ordered Sn₀.₂₅Ge₀.₅Si₀.₂₅O₂ (C2/m), uniaxially strained by +0.5% along [001]
functional: MACE-MPA-0 (machine-learned potential)
volume: 9.9 Å³ per atom

ilmenite-type lithium metaarsenate, +1.6% (0001) biaxial strain
functional: PET-OMAD-S (machine-learned potential)
volume: 10.1 Å³ per atom
observed: unstrained LiAsO3 (R-3): volume = 9.48 Å³/atom (diffraction)

Li₃Cd (Fm3̄m)
functional: r²SCAN+SOC
volume: 18.3 Å³ per atom

Bi₂O₃ (bismuth oxide) (Fdd2)
functional: r²SCAN+D3(BJ)-ATM
volume: 17.2 Å³ per atom
observed: Bi2O3 (P-421c): volume = 16.91 Å³/atom (diffraction)

HfZrO4 (I41/a), +0.5% uniaxial strain along [001]
functional: DFT (PBE)
volume: 11.5 Å³ per atom

Mg₂Ge₂N₃Cl₃ (R3), +2.4% (101̄0) biaxial strain
functional: DFT (PBEsol)
volume: 15.7 Å³ per atom

stannite Cu2HgSiTe4 (I-42m)
functional: DFT (PBEsol)
volume: 27.5 Å³ per atom

Na₂O (sodium oxide) (Pnma), uniaxially strained by +2% along [100]
functional: PET-OMAD-S (machine-learned potential)
volume: 13.4 Å³ per atom
observed: unstrained Na2O (Fm-3m): volume = 14.25 Å³/atom (diffraction)

Ga₃Al₃N₃As₂P (P31m)
functional: DFT (PBEsol)
volume: 16.1 Å³ per atom

PbOsPAs (P3m1)
functional: DFT-LDA
volume: 23.3 Å³ per atom

AuCu₇O₄ (P2/m)
functional: DFT (PBEsol)
volume: 13.2 Å³ per atom

CsAgFCl (P4/mmm)
functional: PET-MAD-S 1.6 (machine-learned potential)
volume: 29.7 Å³ per atom

HfSiN₂O (Cc)
functional: DFT (PBEsol)
volume: 15.1 Å³ per atom

LaB₃C₃ (R3m)
functional: PET-OMat-S (machine-learned potential)
remark: doubtful: it relaxed to a cell whose proportions differ from the given one's by over 8%
volume: 10.2 Å³ per atom

orthorhombic silver selenide
functional: DFT (r2SCAN)
volume: 20.1 Å³ per atom
observed: volume = 19.86 Å³/atom (290 K, diffraction)

KFe2As2 (I4/mmm)
functional: MACE-MPA-0 (machine-learned potential)
volume: 20.0 Å³ per atom

In₂GaAs₃ (Imm2)
functional: DFT (PBEsol)
volume: 26.3 Å³ per atom

Fe₂Co₂PtNi₇ (Pmm2), +3% (001) biaxial strain
functional: EAM (force field)
volume: 11.3 Å³ per atom

NbTi3O8 (C222)
functional: DFT (PBEsol)
volume: 11.7 Å³ per atom

CoNiO₂ (P2/m)
functional: DFT (PBE)
volume: 9.3 Å³ per atom

NbBGe₂ (R3m), P = 15 GPa
functional: DFT (PBEsol)
volume: 13.7 Å³ per atom

CsO3Cl (Pnma), +3.6% biaxial strain in the (001) plane
functional: DFT (r2SCAN)
volume: 22.7 Å³ per atom
observed: unstrained CsO3Cl (R3m): volume = 19.67 Å³/atom (298 K, diffraction)

Ga₂AlAs₂Sb (Imm2), uniaxially strained by -2.25% along [100]
functional: DFT-LDA
volume: 23.9 Å³ per atom

AgSbSe2 (R-3m)
functional: DFT (PBEsol)
volume: 22.8 Å³ per atom

LaScAl₂O₆ (P3̄m1)
functional: DFT (PBE)
volume: 12.1 Å³ per atom

ordered W₀.₅Mo₀.₅Se₂ (P6̄m2), +2.25% (0001) biaxial strain
functional: rev-vdW-DF2
volume: 21.7 Å³ per atom

Sn3Ge3N8 (C2)
functional: PET-OMAD-S (machine-learned potential)
volume: 13.0 Å³ per atom

CoFe (Amm2), uniaxially strained by -1% along [001]
functional: DFT (PBE)
volume: 11.4 Å³ per atom
observed: unstrained CoFe (Pm-3m): volume = 11.66 Å³/atom (diffraction)

ordered Ga₁.₅In₀.₅O₃ (Cm), P = 7.5 GPa
functional: DFT (PBE)
volume: 11.3 Å³ per atom

AgInAsCl (I2₁2₁2₁), -0.5% (001) biaxial strain
functional: DFT (PBEsol)
volume: 27.1 Å³ per atom

vacancy-ordered double perovskite cesium hafnium iodide, +3% (110) biaxial strain
functional: RPBE
volume: 58.8 Å³ per atom
observed: unstrained Cs2HfI6 (Fm-3m): volume = 43.46 Å³/atom (diffraction)

PbSnPSb (R3m)
functional: LAK
volume: 35.6 Å³ per atom